Calculated properties

PdAu intermetallic (R-3m, no. 166), +2.25% isotropic strain within the (0001) plane / PBEsol / theoretical band gap Eg: 0.00 eV
Nb3TaO8 (C222), at 8 GPa / PBEsol / V/N: 11.2 Å³/atom
Pb2CaI6 (lead calcium iodide) (P3m1, no. 156) / PBEsol+D3 / ΔEf: -1.54 eV per atom
AgCu5AlSn intermetallic (R3m, no. 160) / PW91 / theoretical band gap Eg: 0.00 eV
InPS4 (I-4), +1% biaxial strain in the (001) plane / SevenNet-0 (machine-learned potential) / V/N: 25.9 Å³/atom; vs experiment: unstrained InPS4 (I-4): volume 23.87 Å³/atom (diffraction)
GaAs (gallium arsenide), +3% strain applied along the [110] axis / MACE-MPA-0 (machine-learned potential) / V/N: 24.0 Å³/atom; vs experiment: unstrained GaAs (F-43m): volume 22.59 Å³/atom (diffraction)
hexagonal NiSe / PBE / density of states within about 0.2 eV of the Fermi energy: 0.708 states/eV per atom
W / GFN1-xTB (tight binding) / bulk modulus K: 286 GPa; vs experiment: bulk modulus 324 GPa
Co2FeAl intermetallic (Fm-3m, no. 225) / PBEsol / average Fermi velocity: 5.891 10⁵ m/s / maximum local spin moment: 2.683 μ_B / total-energy difference E − E_Cmcm: -25.80 meV per atom; vs experiment: CoFe0.5Al0.5 (Pm-3m): ordered moment 2.68 μB (film, 10 nm, for Fe, 300 K, XMCD sum rules)
HgIn2S4 (I-4) / HSE06@PBE / theoretical band gap Eg: 2.01 eV; vs experiment: HgIn2S4 (spinel, Fd-3m): band gap 2.0 eV
K2CrAgBr6 (potassium chromium silver bromide) (Fm-3m, no. 225) / PBEsol / net magnetic moment μ: 0.30 μB per atom
ordered Si0.5Ge0.5 (Cm, no. 8), shear strain of +1.5% between the [001] and [010] directions / Tersoff (force field) / ΔE vs. the undeformed cell: 0.623 meV per atom / shear component of the stress tensor: 0.624 GPa
W3Pt intermetallic (Pm-3m, no. 221) / LAK / V/N: 15.8 Å³/atom
ordered Mg0.5Zn0.5O (R3m, no. 160) / LDA / V/N: 11.5 Å³/atom
ordered Ti0.5Zr0.5S2 (P3m1, no. 156), +0.75% strain applied along the [11-20] axis / PET-MAD-S 1.6+D3(BJ) (machine-learned potential) / lowest ω_opt(Γ) (< 0 if imaginary): 23.57 1/cm
ordered Hf0.25Zr0.5Ti0.25Se2 (Pmm2, no. 25) / PBEsol / ΔEf: -0.95 eV per atom
ordered GaSe0.25S0.75 (P3m1, no. 156), -0.75% isotropic strain within the (0001) plane / PBE0@PBE / theoretical band gap Eg: 2.85 eV
Cs2PbO3 (Cmcm), +3% biaxial strain in the (001) plane / HSE06@PBE / theoretical smallest direct gap: 2.780 eV
Ge2CO2 (I-4m2, no. 119) / SevenNet-l3i5+D3(BJ) (machine-learned potential) (remark: doubtful: it relaxed to a cell whose proportions differ from the given one's by over 8%) / V/N: 13.3 Å³/atom
In2PCl (P-6m2), at 6 GPa / rev-vdW-DF2 / cell parameter a: 3.762 angstrom / lattice parameter c: 16.62 angstrom / crystal density: 4.827 g/cm3 / mean nearest-neighbour distance: 2.606 angstrom / smallest first-neighbour distance of indium: 2.460 angstrom / largest In–ligand distance in the first coordination shell: 2.752 angstrom
MoCTe (Cmc21, no. 36) / PBE+D3(BJ) (remark: doubtful) / b-axis length: 14.02 angstrom
GeSb2Te4, nanosheet / HSE06 / theoretical smallest direct gap: 0.738 eV
YLuO3 (yttrium lutetium oxide) (P3m1, no. 156), -2% isotropic strain within the (11-20) plane / HSE06@PBE / theoretical smallest direct gap: 6.055 eV
HfPdSi (hafnium palladium silicide) (Pnma, no. 62) / PBEsol / ΔEf: -1.03 eV per atom
LaYO3 (lanthanum yttrium oxide) (P3m1, no. 156) / LDA / ΔEf: -3.80 eV per atom
RbAuSe (Cmcm), +4.5% biaxial strain in the (001) plane / LDA / theoretical band gap Eg: 1.52 eV
C15 Rh2Ca, at 2.5 GPa / PET-OMat-S (machine-learned potential) (remark: without LO-TO splitting) / ω_max(Γ): 262 1/cm
ordered Cs0.5Li0.5AuCl3 (I-4m2, no. 119), at 4.5 GPa / r2SCAN / cell parameter a: 7.001 angstrom / lattice parameter c: 10.06 angstrom / crystal density: 5.026 g/cm3 / smallest first-neighbour distance of cesium: 3.505 angstrom / largest Cs–ligand distance in the first coordination shell: 3.531 angstrom / ΔV/V0: -15.18 %
ZrPtSe4 (zirconium platinum selenide) (P2/m, no. 10), at 1 GPa / r²SCAN+D3(BJ) / largest Se–ligand distance in the first coordination shell: 2.680 angstrom / ΔV/V0: -2.817 %
CsRbPtCl6 (cesium rubidium platinum chloride) (F-43m, no. 216) / PET-MAD-S 1.6 (machine-learned potential) (remark: without LO-TO splitting) / ω_max(Γ): 333 1/cm
ordered Sn0.4Si0.6 (Cm, no. 8), -1% isotropic strain within the (001) plane / r2SCAN / cell parameter a: 13.58 angstrom / b-axis length: 4.101 angstrom / lattice parameter c: 10.24 angstrom / crystal density: 4.262 g/cm3 / mean nearest-neighbour distance: 2.471 angstrom / smallest first-neighbour distance of silicon: 2.358 angstrom
CsMnInF6 (cesium manganese indium fluoride) (Imma, no. 74) / r2SCAN / net magnetic moment μ: 0.00 μB per atom